{"compound": "triclinic Ga6P2AsSb3", "space_group": "P1", "system": "neutral gallium vacancy (site 6 of 6), 24-atom supercell, elemental reference states", "method": "r2SCAN+SOC", "remark": "doubtful: it includes the strain energy of another functional's geometry", "formation energy [eV]": 2.49}
{"compound": "(110) tetragonal ZnSnBi2 surface", "space_group": "I-42d", "system": "slab thickness = 6.9 Å", "method": "DFT-HSE06", "ionisation energy [eV]": 4.49}
{"compound": "(010) orthorhombic Mn3Ru2CoAs3 surface", "space_group": "Amm2", "system": "slab thickness = 16.5 Å", "method": "DFT-r2SCAN", "E_surf [J/m2]": 1.50}
{"compound": "hexagonal Ca2VIr3", "space_group": "P6_3/mmc", "system": "neutral calcium vacancy, 36-atom supercell, elemental reference states", "method": "PET-MAD-S 1.6 (machine-learned potential)", "formation energy [eV]": 2.77}
{"compound": "hexagonal dinickel germanide (Ni2Ge)", "space_group": "P6_3/mmc", "system": "molybdenum substituting for germanium, 1 out of 12", "method": "DFT-HSE06", "average DOS within approximately ±0.4 eV of the Fermi level [states/eV per atom]": 0.381}
{"compound": "tetragonal Y2Ru3CoSi4", "space_group": "P-4m2", "system": "neutral cobalt-on-ruthenium antisite defect (site 3 of 3), 30 atoms per supercell", "method": "DFT-r2SCAN", "mean radial shift ⟨Δr⟩ of the defect's first neighbours (negative if inward) [Å]": -0.045, "max. displacement of host atoms [Å]": 0.046}
{"compound": "D024 TiPd3", "lab value": "formation enthalpy = -260 kJ/mol (powder, direct synthesis calorimetry)", "method": "DFT-PBEsol", "formation energy [eV per atom]": -0.68}
{"compound": "CoPtCu4", "space_group": "P-3m1", "system": "(10-10) surface, 13.5 Å film", "method": "r2SCAN+rVV10", "average DOS within approximately ±0.2 eV of the Fermi level [states/eV per atom]": 0.475, "spin polarization near the Fermi level [%]": -29.93, "largest local spin magnetic moment μ_spin [μ_B]": 1.981}
{"compound": "tetragonal Ti4RhPd", "space_group": "P4/mmm", "method": "WC", "average DOS within approximately ±0.4 eV of the Fermi level [states/eV per atom]": 0.742}
{"compound": "kesterite Cu2ZnGeTe4", "system": "calcium substituting for copper (site 2 of 2), 1 out of 8", "method": "DFT-HSE06", "theoretical energy gap between occupied and unoccupied states [eV]": 0.000}
{"compound": "(010) monoclinic TaMo surface", "space_group": "C2/m", "system": "slab thickness = 4.5 Å", "method": "HISS+SOC", "remark": "doubtful: it includes the strain energy of another functional's geometry", "E_surf [J/m2]": 3.22}
{"compound": "cubic magnesium germanide", "lab value": "a = 6.39 Å", "method": "DFT-r2SCAN", "lattice parameter along the a axis [Å]": 6.367}
{"compound": "hexagonal Zr2Co3Al", "space_group": "P6_3/mmc", "method": "DFT-PBEsol", "theoretical band-gap energy [eV]": 0.00}
{"compound": "(0001) trigonal Ca2Pd6Sn surface", "space_group": "P-3m1", "system": "slab thickness = 6.0 Å", "method": "TM", "remark": "doubtful: it includes the strain energy of another functional's geometry", "E_surf [J/m2]": 1.24}
{"compound": "hexagonal Hf4GaGeC2", "space_group": "P-6m2", "system": "chlorine substituting for carbon, 1 out of 8", "method": "DFT-PBEsol", "average DOS within approximately ±0.4 eV of the Fermi level [states/eV per atom]": 0.342}
{"compound": "γ-pentaniobium trisilicide", "system": "bismuth substituting for silicon, 1 out of 12", "method": "r2SCAN+SOC", "remark": "doubtful: it includes the strain energy of another functional's geometry", "substitutional energy [eV]": 2.98}